Simulation summary

1. ferric niobate (FeNbO$_{4}$) (Pnc2): TPSS (remark: not the ground state) magnetization M 0.8 μB per atom
2. CoPdSi (F-43m), on the lattice of IrPdSi: r2SCAN+rVV10 magnetization M 0.1 μB per atom
3. AuCoSr$_{4}$ (P4/mmm): PBEsol magnetization M 0.0 μB per atom
4. WMoSc$_{2}$Mg$_{2}$O$_{8}$ (C2/m), [010] axis strained uniaxially by +1.5%: PBEsol (remark: not the ground state) magnetization M 0.0 μB per atom
5. CuMnAu$_{4}$ (P2/m): r2SCAN+rVV10 magnetization M 0.7 μB per atom
6. Zn$_{3}$V (P6$_{3}$/mmc): AM05 magnetization M 0.1 μB per atom
7. cubic BaFeO3 (Pm-3m), +2.4% biaxial strain in the (111) plane, other dimensions held: HISS magnetization M 0.8 μB per atom [expt.: unstrained BaFeO3 (cubic perovskite, Pm-3m): saturation moment per atom 0.7 μB (powder, in a saturating field, magnetisation)]
8. InFeMn$_{2}$ (F-43m): r2SCAN (remark: not the ground state) magnetization M 2.6 μB per atom
9. RuSrBa$_{2}$O$_{6}$ (I4/m), under biaxial strain of -0.5% in the (001) plane: SOGGA11 (remark: not the ground state) magnetization M 0.2 μB per atom
10. MnPtTe$_{4}$ (P2/m): rVV10 (remark: not the ground state) magnetization M 0.5 μB per atom
11. Mn$_{4}$Mg$_{4}$Si$_{3}$Ge (I4mm), [110] axis strained uniaxially by +1.5%: r2SCAN+rVV10 (remark: not the ground state; doubtful: the cells may be in different spin or electronic states, so their differences needn't come from the stated change) magnetization M 0.9 μB per atom
12. Bi$_{2}$CuRuO$_{6}$ (R3): HSEsol (remark: not the ground state) magnetization M 0.3 μB per atom
13. RuLaBa$_{2}$O$_{6}$ (R-3): PBEsol (remark: not the ground state) magnetization M 0.3 μB per atom
14. GaAgMn (P6$_{3}$/mmc), lattice parameters set to MnCuGa values: r2SCAN magnetization M 1.2 μB per atom
15. AlMn$_{2}$V (Fm-3m): BLYP (remark: doubtful) magnetization M 0.5 μB per atom [expt.: saturation moment per atom 0.455 μB (L2_1)]
16. GaInMo$_{2}$O$_{6}$ (Pm): PBEsol magnetization M 0.4 μB per atom